InAl2N3 in Cm, no. 8
functional: PET-MAD-S 1.6 (machine-learned potential)
cell volume per atom: 12.0 Å³/atom

Na6AsPO8 in P23, no. 195
functional: PET-OMat-S (machine-learned potential)
cell volume per atom: 14.0 Å³/atom

CoPd in P-6m2, no. 187, uniaxially strained by -1.5% along [0001]
functional: MACE-MPA-0 (machine-learned potential)
cell volume per atom: 13.3 Å³/atom

CrN (chromium(III) nitride) in I4/mmm, no. 139, -2.4% (001) biaxial strain
functional: MACE-MPA-0 (machine-learned potential)
cell volume per atom: 8.3 Å³/atom
expt.: unstrained CrN (Fm-3m): volume 8.92 Å³/atom (diffraction)

fluorite-type strontium dichloride in Fm-3m, no. 225
functional: r2SCAN
cell volume per atom: 28.6 Å³/atom
expt.: volume 28.30 Å³/atom (diffraction)

rutile-type silicon(IV) oxide
functional: revPBE
cell volume per atom: 8.1 Å³/atom
expt.: volume 7.77 Å³/atom (diffraction)

Al3CuS3Te2 in P-62m
functional: PBE
cell volume per atom: 28.4 Å³/atom

rocksalt carborundum in Fm-3m, no. 225
functional: PBE+D4
cell volume per atom: 8.1 Å³/atom
expt.: SiC (R3m): volume 10.33 Å³/atom (diffraction)

Mg7PbSe6Te2 in Amm2, no. 38
functional: PET-OMat-S (machine-learned potential)
cell volume per atom: 30.3 Å³/atom

SrCu2Sb2 in P4/nmm, no. 129, +0.5% (001) biaxial strain
functional: rev-vdW-DF2
cell volume per atom: 23.4 Å³/atom

cubic hafnium dioxide in Fm-3m, no. 225
functional: PBEsol
cell volume per atom: 10.5 Å³/atom
expt.: volume 11.15 Å³/atom (diffraction)

CsKSnCl6 in F-43m, no. 216
functional: MS2
cell volume per atom: 30.3 Å³/atom

ZrWO5 in I4mm
functional: PBEsol
cell volume per atom: 19.5 Å³/atom

SiGe in P-6m2
functional: r2SCAN
cell volume per atom: 21.5 Å³/atom

Sn (elemental tin) in Fm-3m, no. 225
functional: r2SCAN
cell volume per atom: 27.2 Å³/atom
expt.: Sn (I41/amd): volume 27.06 Å³/atom (298 K, diffraction)

SnWO5 in Pmc21, no. 26, +0.8% (100) biaxial strain
functional: PBE
cell volume per atom: 18.4 Å³/atom

L12 Pt3Mn in Pm-3m, no. 221, magnetic ordering: ferromagnetic
functional: PBEsol
cell volume per atom: 14.5 Å³/atom
expt.: Pt3Mn (Pm-3m): volume 14.80 Å³/atom (diffraction)

WReS2Se2 in Pm, no. 6
functional: r2SCAN+D3(BJ)
cell volume per atom: 19.1 Å³/atom

Ti4Al2CN in P-3m1
functional: PBEsol
cell volume per atom: 13.2 Å³/atom

zinc-blende InP in F-43m, +2.4% biaxial strain in the (001) plane
functional: Vashishta (force field)
cell volume per atom: 25.8 Å³/atom
expt.: unstrained InP (F-43m): volume 25.27 Å³/atom (diffraction)

In4PAs2Sb in Cm, no. 8
functional: PBE
cell volume per atom: 30.7 Å³/atom

Cd2SeTe in P3m1, no. 156
functional: LDA
cell volume per atom: 29.8 Å³/atom

TaNbO5 in I4mm, no. 107
functional: PET-OMat-S (machine-learned potential)
cell volume per atom: 19.5 Å³/atom

PtNi3Ge2Si2 in P4mm, no. 99, -3% (001) biaxial strain
functional: SevenNet-l3i5 (machine-learned potential)
cell volume per atom: 12.9 Å³/atom